hybrid DFT (HSE06) predicts that Ru₆Ti₅W (No. 65) has a mean atomic volume of 14 Å³/atom. PET-OMat-S (machine-learned potential) gives AlBiS (No. 62) a heat of formation of -0.5 eV per atom. SevenNet-l3i5 (machine-learned potential) predicts that Fe₆Ge₆Mn (No. 191) has a mean atomic volume of 14 Å³/atom. DFT (r2SCAN) gives Fe₆GaGe (No. 187) (-3% (0001) biaxial strain, out-of-plane dimension fixed) a spectral reflectance at 589 nm of 59.37 %, a n(589 nm) of 3.222, an optical extinction coefficient at a wavelength of 589 nm of 3.728, a n(193 nm) of 1.844 and an optical extinction coefficient at a wavelength of 193 nm of 1.686. EAM (force field) gives CoNi₃ (No. 129) a shear modulus (VRH average) of 79.73 GPa, a Young's modulus E in the Hill approximation of 208.4 GPa, an elastic modulus C11 of 313.7 GPa, an elastic modulus C12 of 75.83 GPa, an elastic modulus C13 of 150.0 GPa and an elastic modulus C33 of 237.2 GPa. WC gives Ru₆Ti₅ (No. 71) (+2% (100) biaxial strain, out-of-plane dimension fixed) a DOS within ~0.4 eV of EF of 0.746 states/eV per atom. SCAN0 gives Se₂Si (No. 72) (-1.5% axial strain in the [100] direction) a calculated smallest valence-to-conduction band gap at the same k-point of 4.054 eV. B1WC gives Ag2HgGeSe4 (Pmn21) a calculated band gap Eg of 0.2 eV. WC gives Co₂Ge₃Pt₅Si (No. 156) (remark: doubtful: it includes the strain energy of another functional's geometry) a heat of formation of -0.2 eV per atom. DFT-PBEsol gives Zr3Pd4Sb4 (I-42m) a mean atomic volume of 22 Å³/atom. BLYP gives Al₃La₃RhSn₂ (No. 189) a DOS within ~0.2 eV of EF of 0.448 states/eV per atom. Experimentally, unstrained AlGeMn (P4/nmm) has an ordered moment of 1.4 μB (powder, for Mn, neutron diffraction). TASK predicts that C38-type AlGeMn (under uniaxial strain of +1% in the [100] direction, other dimensions fixed) has a DOS within ~0.2 eV of EF of 0.414 states/eV per atom, a spin polarization P close to the Fermi level of -31.02 % and a maximum site-projected spin moment of 3.183 μ_B. MS2 gives PtS₄Sn (No. 12) a calculated band gap Eg of 1.5 eV. MACE-MPA-0 (machine-learned potential) gives MgLaZn2In (F222) (F222 order) a heat of formation of -0.4 eV per atom. SevenNet-l3i5 (machine-learned potential) gives LaNi2In (Amm2) (remark: without LO-TO splitting) an ω_max(Γ) of 201 cm-1. DFT-PBEsol predicts that O₆SrTa₂ (No. 162) (-1.2% equibiaxial strain in (101̄0)) has a strain energy of 2.333 meV atom⁻¹ and a direction-averaged in-plane stress σip (positive for tension) of -1.960 GPa. r2SCAN+rVV10 predicts that B₂InN₃ (No. 176) (under 1 GPa) has an a-axis lattice constant of 4.875 Å, a c of 6.254 Å, a calculated density of 4.605 g/cm3, a mean nearest-neighbour distance of 1.558 Å, a shortest N–X distance (X in the first shell) of 1.464 Å and a longest N–neighbour distance in the first coordination sphere of 1.468 Å. DFT-PBEsol predicts that AuGaTi (No. 187) has a mean atomic volume of 16 Å³/atom. When AgY (Pm-3m) is measured, the volume is 23.70 Å³/atom (diffraction). DFT (r2SCAN) gives AgY (No. 63) a mean atomic volume of 25 Å³/atom. DFT (r2SCAN) gives LaScAl2O6 (Imm2) (+1.6% biaxial strain in the (001) plane) a longest Sc–neighbour distance in the first coordination sphere of 2.190 Å and a strain along the (001) plane normal of -0.927 %. MACE-MPA-0 (machine-learned potential) predicts that Al₂In₃P₃Sb₂ (No. 44) (+1% axial strain in the [100] direction) has a mean atomic volume of 28 Å³/atom. MVS gives MnCuS2 (R-3m) a DOS within ~0.2 eV of EF of 0.517 states/eV per atom, an average electron speed at the Fermi level of 3.390 10⁵ m/s, a spin polarization P close to the Fermi level of 26.15 % and a maximum site-projected spin moment of 3.469 μ_B. In the lab, unstrained Al4CoU (P-62m) shows a volume of 16.61 Å³/atom (293 K, diffraction). DFT (r2SCAN) gives Al₄CoU (No. 189) (+2% axial strain in the [0001] direction) (remark: doubtful) a mean atomic volume of 17 Å³/atom. DFT (r2SCAN) predicts that Hg₂LaNaP₂ (No. 164) has a calculated density of 7.295 g/cm3, a mean nearest-neighbour distance of 2.831 Å, an a-axis lattice constant of 4.532 Å, a c of 7.998 Å and a ⟨d⟩ from the Hg site to its 7 NNs of 2.989 Å. MS2 gives B₂CrMo (No. 38) a DOS within ~0.2 eV of EF of 0.512 states/eV per atom and an average electron speed at the Fermi level of 4.413 10⁵ m/s. rev-vdW-DF2 predicts that ordered In₀.₇₅Ga₀.₂₅Se (No. 160) (+1% equibiaxial strain in (0001)) has a mean atomic volume of 29 Å³/atom. evGW@r2SCAN predicts that BGaIn₂NP₃ (No. 1) (+2% equibiaxial strain in (010)) has a calculated band gap Eg of 0.7 eV. PET-OMat-S (machine-learned potential) predicts that BaGd₂S₃ (No. 12) has a heat of formation of -2.0 eV per atom. Experiment gives Bi2Ge3Te6 (R3m) at ambient pressure a volume of 28.37 Å³/atom (diffraction). rVV10 predicts that Bi₂Ge₃Te₆ (No. 160) (under 2 GPa) has a mean atomic volume of 31 Å³/atom. r2SCAN+rVV10 predicts that C11b NbSi₂ has a DOS within ~0.2 eV of EF of 0.285 states/eV per atom, an average electron speed at the Fermi level of 7.337 10⁵ m/s and a structural energy difference relative to the P6422 form of 117.7 meV atom⁻¹. HSE06+D3(BJ) gives C₄H₈N₁₀O₈ (No. 2) (under 1.5 GPa) a calculated smallest valence-to-conduction band gap at the same k-point of 3.791 eV and a directionally averaged hole effective mass (harmonic mean) of 4.430 mₑ. DFT-PBEsol gives N₅Sn₄ (No. 12) a mean atomic volume of 14 Å³/atom.